[rev-vdW-DF2] intermetallic MoAl4 [Cm]: volume per atom = 16 Å^3/atom
[RPBE] Ru [P63/mmc]: volume per atom = 14 Å^3/atom
[rev-vdW-DF2] fcc iridium [Fm-3m]: volume per atom = 14 Å^3/atom; vs expt.: volume 14.15 Å³/atom (diffraction)
[rev-vdW-DF2] gamma-nickel: volume per atom = 11 Å^3/atom; vs expt.: volume 10.94 Å³/atom (293 K, diffraction)
[rev-vdW-DF2] VF4 (vanadium tetrafluoride) [P2_1/c] (remark: has imaginary modes; open d shells are described poorly without a U): volume per atom = 13 Å^3/atom; vs expt.: volume 12.83 Å³/atom (diffraction)
[rev-vdW-DF2] B1 hafnium mononitride: volume per atom = 12 Å^3/atom; vs expt.: volume 11.53 Å³/atom (diffraction)
[rev-vdW-DF2] Ir2Al9 [P21/c]: volume per atom = 16 Å^3/atom; vs expt.: volume 16.23 Å³/atom (diffraction)
[rev-vdW-DF2] intermetallic Zr3Al2 [P4_2/mnm]: volume per atom = 20 Å^3/atom
[rev-vdW-DF2] Th2S3-type Ti2O3 [Pnma]: volume per atom = 9 Å^3/atom; vs expt.: Ti2O3 (R-3c): volume 10.44 Å³/atom (diffraction)
[rev-vdW-DF2] B6P (boron subphosphide) [R-3m]: volume per atom = 9 Å^3/atom
[rev-vdW-DF2] Hf5Si4 [P41212]: volume per atom = 18 Å^3/atom
[rev-vdW-DF2] AlB2 (aluminum diboride) [P6/mmm]: volume per atom = 9 Å^3/atom
[rev-vdW-DF2] ZrCl4 [P2/c] (remark: has imaginary modes): volume per atom = 28 Å^3/atom; vs expt.: volume 27.82 Å³/atom (diffraction)
[DFT (r2SCAN)] Ag (elemental silver) [Fm-3m]: volume per atom = 17 Å^3/atom; vs expt.: volume 16.87 Å³/atom (diffraction)
[rev-vdW-DF2] Ti3B4 [Immm]: volume per atom = 10 Å^3/atom
[rev-vdW-DF2] intermetallic Nb6Zn7 [R-3m]: volume per atom = 16 Å^3/atom
[rev-vdW-DF2] rock-salt ScP [Fm-3m]: volume per atom = 18 Å^3/atom; vs expt.: volume 18.74 Å³/atom (diffraction)
[rev-vdW-DF2] ReO3-type titanium(III) fluoride (remark: open d shells are described poorly without a U): volume per atom = 15 Å^3/atom; vs expt.: TiF3 (R-3c): volume 14.53 Å³/atom (diffraction)
[rev-vdW-DF2] IrO2 [P42/mnm]: volume per atom = 11 Å^3/atom; vs expt.: volume 10.68 Å³/atom (diffraction)
[rev-vdW-DF2] MnP-type NiSi [Pnma]: volume per atom = 12 Å^3/atom; vs expt.: volume 12.15 Å³/atom (diffraction)
[rev-vdW-DF2] intermetallic Cu5Zn8 [I-43m]: volume per atom = 13 Å^3/atom; vs expt.: volume 13.46 Å³/atom (diffraction)
[rev-vdW-DF2] Ti5P3 (titanium phosphide) [Pnma]: volume per atom = 15 Å^3/atom
[rev-vdW-DF2] β-platinum(IV) oxide: volume per atom = 11 Å^3/atom
[rev-vdW-DF2] RhI3 (rhodium(III) iodide) [C2/m]: volume per atom = 33 Å^3/atom